{"formula": "Ba2Se3", "sg": "Cmc2_1, #36", "case": "cesium on the barium site, 1 out of 12", "xc": "r2SCAN meta-GGA", "lattice parameter a [Å]": 8.669, "cell length b [Å]": 9.065, "c lattice constant [Å]": 8.554, "⟨dNN⟩ (dopant site, 7-fold coordination) [Å]": 3.569, "volumetric strain based on volume per atom [%]": 0.495}
{"formula": "YIrZn", "sg": "P31m, #157", "case": "copper on the zinc site, 1 out of 9", "xc": "r2SCAN meta-GGA", "lattice parameter a [Å]": 7.039, "c lattice constant [Å]": 3.943, "⟨dNN⟩ (dopant site, 12-fold coordination) [Å]": 2.960, "volumetric strain based on volume per atom [%]": -0.443}
{"formula": "Ti4AlC3", "sg": "P63/mmc", "case": "B substituting for C (site 1 of 2), 16.7% B", "xc": "r2SCAN meta-GGA", "lattice parameter a [Å]": 3.079, "c lattice constant [Å]": 23.82, "⟨dNN⟩ (dopant site, 6-fold coordination) [Å]": 2.236, "volumetric strain based on volume per atom [%]": 1.429}
{"formula": "Ir2Si", "sg": "Pnma, #62", "case": "bismuth on the iridium site (site 1 of 2), 1 out of 16", "xc": "r2SCAN meta-GGA", "lattice parameter a [Å]": 5.500, "cell length b [Å]": 4.007, "c lattice constant [Å]": 7.641, "⟨dNN⟩ (dopant site, 13-fold coordination) [Å]": 2.873, "volumetric strain based on volume per atom [%]": 4.311}
{"formula": "K3YCl6", "sg": "R-3, #148", "xc": "r2SCAN meta-GGA", "lattice parameter a [Å]": 7.813, "c lattice constant [Å]": 18.57}
{"formula": "B4P2AsSb", "sg": "R3m, #160", "xc": "r2SCAN meta-GGA", "lattice parameter a [Å]": 3.384, "c lattice constant [Å]": 33.24, "theoretical density [g/cm3]": 4.562, "nearest-neighbor distance averaged over all atoms [Å]": 2.015, "closest atom–atom distance [Å]": 1.923}
{"formula": "pyrochlore gadolinium stannate", "case": "phosphorus on the oxygen site (next to 4 Gd), 1 out of 28", "xc": "DFT (PBEsol)", "lattice parameter a [Å]": 10.55, "⟨dNN⟩ (dopant site, 4-fold coordination) [Å]": 2.480, "volumetric strain based on volume per atom [%]": 2.780}
{"formula": "Al3AsSb2", "sg": "Pm, #6", "case": "silicon on the aluminum site (site 4 of 6), 1 out of 12", "xc": "r2SCAN meta-GGA", "lattice parameter a [Å]": 7.340, "cell length b [Å]": 4.291, "c lattice constant [Å]": 10.34, "⟨dNN⟩ (dopant site, 4-fold coordination) [Å]": 2.580, "volumetric strain based on volume per atom [%]": -0.049}
{"formula": "Ca3Au2Ga7", "sg": "C2/m, #12", "xc": "r2SCAN meta-GGA", "lattice parameter a [Å]": 9.641, "cell length b [Å]": 5.584, "c lattice constant [Å]": 9.325}
{"formula": "Ba2AuCu3As4", "sg": "C222, #21", "case": "tin on the arsenic site (site 1 of 3), 1 out of 12", "xc": "r2SCAN meta-GGA", "lattice parameter a [Å]": 6.376, "cell length b [Å]": 6.394, "c lattice constant [Å]": 10.30, "⟨dNN⟩ (dopant site, 4-fold coordination) [Å]": 2.668, "volumetric strain based on volume per atom [%]": 1.355}
{"formula": "ScNi2Al3", "sg": "P6_3/mmc, #194", "xc": "r2SCAN meta-GGA", "lattice parameter a [Å]": 4.037, "c lattice constant [Å]": 12.51}
{"formula": "CdSnWO6", "sg": "P42nm", "xc": "HSE06 hybrid DFT", "lattice parameter a [Å]": 4.838, "c lattice constant [Å]": 9.495, "theoretical density [g/cm3]": 7.635, "nearest-neighbor distance averaged over all atoms [Å]": 1.960, "closest atom–atom distance [Å]": 1.877}
{"formula": "ZrS2I2", "sg": "C2/m", "xc": "r2SCAN+D3(BJ)", "lattice parameter a [Å]": 7.290, "cell length b [Å]": 12.35, "c lattice constant [Å]": 7.484}
{"formula": "ScIn", "sg": "P4/mmm, #123", "case": "hafnium on the scandium site, 1 out of 16", "xc": "r2SCAN meta-GGA", "lattice parameter a [Å]": 3.219, "c lattice constant [Å]": 4.283, "⟨dNN⟩ (dopant site, 12-fold coordination) [Å]": 3.144, "volumetric strain based on volume per atom [%]": -0.368}
{"formula": "Ga6Al9As2P10Sb3", "sg": "C2, #5", "case": "dopants close together", "xc": "HSE06 hybrid DFT", "lattice parameter a [Å]": 5.633, "cell length b [Å]": 28.16, "c lattice constant [Å]": 8.907, "minimum distance between the two arsenic atoms [Å]": 3.921}
{"formula": "Pt2GeSi", "sg": "Pmc2_1, #26", "xc": "r2SCAN meta-GGA", "lattice parameter a [Å]": 3.649, "cell length b [Å]": 12.10, "c lattice constant [Å]": 5.708}
{"formula": "TaPd2", "sg": "Immm, #71", "case": "chromium on the palladium site, 1 out of 18", "xc": "r2SCAN meta-GGA", "lattice parameter a [Å]": 2.860, "cell length b [Å]": 3.868, "c lattice constant [Å]": 8.445, "⟨dNN⟩ (dopant site, 12-fold coordination) [Å]": 2.801, "volumetric strain based on volume per atom [%]": 0.219}
{"formula": "MoFeRh14", "sg": "P4/mmm, #123", "xc": "r2SCAN meta-GGA", "remark": "doubtful", "lattice parameter a [Å]": 5.392, "c lattice constant [Å]": 7.572}
{"formula": "Y8SiTe3Se3", "sg": "R-3m, #166", "case": "sulfur on the selenium site, 1 out of 6", "xc": "r2SCAN meta-GGA", "lattice parameter a [Å]": 8.274, "c lattice constant [Å]": 20.96, "⟨dNN⟩ (dopant site, 6-fold coordination) [Å]": 2.758, "volumetric strain based on volume per atom [%]": -0.869}
{"formula": "chalcopyrite CuInS2", "sg": "I-42d", "case": "Ga substituting for In, 25% Ga", "xc": "HSE06 hybrid DFT", "lattice parameter a [Å]": 5.504, "⟨dNN⟩ (dopant site, 4-fold coordination) [Å]": 2.314, "volumetric strain based on volume per atom [%]": -3.028}
{"formula": "Zr3PtPd2Zn3", "sg": "P31m", "xc": "r2SCAN meta-GGA", "lattice parameter a [Å]": 7.145, "c lattice constant [Å]": 3.533}
{"formula": "Y2CuSe", "sg": "R-3m, #166", "xc": "r2SCAN meta-GGA", "lattice parameter a [Å]": 3.940, "c lattice constant [Å]": 21.25}
{"formula": "CuAl2-type Ta2Ni", "xc": "r2SCAN meta-GGA", "lattice parameter a [Å]": 6.189, "c lattice constant [Å]": 4.842, "theoretical density [g/cm3]": 15.06, "nearest-neighbor distance averaged over all atoms [Å]": 2.556, "closest atom–atom distance [Å]": 2.421, "measured": "a = 6.216, c = 4.872 Å (diffraction)"}
{"formula": "Hg2ZnSTe2", "sg": "I-4m2, #119", "case": "selenium on the sulfur site, 1 out of 5", "xc": "r2SCAN meta-GGA", "lattice parameter a [Å]": 4.398, "c lattice constant [Å]": 18.67, "⟨dNN⟩ (dopant site, 4-fold coordination) [Å]": 2.704, "volumetric strain based on volume per atom [%]": 0.821}
{"formula": "strontium tetraborate (SrB4O7)", "sg": "Pmn2_1, #31", "case": "fluorine on the oxygen site (site 3 of 4), 1 out of 28", "xc": "HSE06 hybrid DFT", "lattice parameter a [Å]": 10.79, "cell length b [Å]": 4.505, "c lattice constant [Å]": 4.216, "⟨dNN⟩ (dopant site, 2-fold coordination) [Å]": 1.800, "volumetric strain based on volume per atom [%]": 1.979}
{"formula": "ZnCu4", "sg": "C2/m, #12", "xc": "r2SCAN meta-GGA", "lattice parameter a [Å]": 4.445, "cell length b [Å]": 2.570, "c lattice constant [Å]": 10.48, "theoretical density [g/cm3]": 8.949, "nearest-neighbor distance averaged over all atoms [Å]": 2.532, "average distance from Zn to its 12 nearest neighbors [Å]": 2.580}
{"formula": "Cs2MnSe2", "sg": "Ibam, #72", "xc": "r2SCAN meta-GGA", "remark": "not the ground state", "lattice parameter a [Å]": 7.591, "cell length b [Å]": 14.48, "c lattice constant [Å]": 6.779, "measured": "a = 7.589, b = 14.323, c = 6.684 Å (diffraction, on the paper's own axes)"}
{"formula": "BaReF6", "sg": "R-3m, #166", "case": "bismuth on the rhenium site, 1 out of 8", "xc": "DFT (PBEsol)", "lattice parameter a [Å]": 7.499, "c lattice constant [Å]": 7.425, "⟨dNN⟩ (dopant site, 6-fold coordination) [Å]": 2.250, "volumetric strain based on volume per atom [%]": 2.267}
{"formula": "Ga2SbBi", "sg": "P-4m2, #115", "xc": "r2SCAN meta-GGA", "lattice parameter a [Å]": 4.405, "c lattice constant [Å]": 6.290}
{"formula": "A15 Mo3Sn", "sg": "Pm-3n, #223", "case": "tantalum on the tin site, 1 out of 8", "xc": "r2SCAN meta-GGA", "lattice parameter a [Å]": 5.095, "⟨dNN⟩ (dopant site, 12-fold coordination) [Å]": 2.828, "volumetric strain based on volume per atom [%]": 0.071}
{"formula": "Sc2BiSbTe6", "sg": "P1", "case": "Cd substituting for Sc (site 2 of 2), 1 in 6", "xc": "r2SCAN+D3(BJ)", "lattice parameter a [Å]": 4.215, "cell length b [Å]": 7.356, "c lattice constant [Å]": 10.48, "⟨dNN⟩ (dopant site, 6-fold coordination) [Å]": 3.119, "volumetric strain based on volume per atom [%]": 0.145}
{"formula": "chalcopyrite copper gallium ditelluride", "sg": "I-42d, #122", "case": "germanium on the gallium site, 25% Ge substitution", "xc": "r2SCAN meta-GGA", "lattice parameter a [Å]": 6.065, "c lattice constant [Å]": 12.10, "⟨dNN⟩ (dopant site, 4-fold coordination) [Å]": 2.763, "volumetric strain based on volume per atom [%]": 1.745}